Compound; Symmetry; System; Theory; Result; lab value
rock-salt TiN; -; uniaxially strained by -0.75% along [111]; PET-MAD-S 1.6 (machine-learned potential); average volume per atom 9.5 Å³/atom; unstrained TiN (Fm-3m): volume = 9.51 Å³/atom (diffraction)
BaTiTe2H2; #25; (100) in-plane biaxial strain of +0.75%; SevenNet-0 (machine-learned potential); min. optical phonon freq. at Γ (imag. as negative) -133.6 1/cm; -
HfTi3O8; #8; (001) biaxial strain, ε∥ = +3.6%, ε⊥ = 0; HSE; calculated Eg^dir 4.039 eV; -
ZrTiN2; #123; (100) in-plane biaxial strain of +1.5%; GGA-PBE; "average DOS within approximately ±0.2 eV of the Fermi level 0.442 states/eV per atom; ⟨vF⟩ 6.924 10⁵ m/s; strain energy per atom 7.593 meV/atom; mean in-plane stress (negative in compression) 7.378 GPa"; -